Computed values

rock-salt lanthanum monosulphide (space group Fm$\bar{3}$m), biaxially strained by +2% in the (001) plane; DFT-r2SCAN; volume per atom: 26 Å^3/atom [experimental value: unstrained LaS (Fm-3m): volume = 25.08 Å³/atom (diffraction)]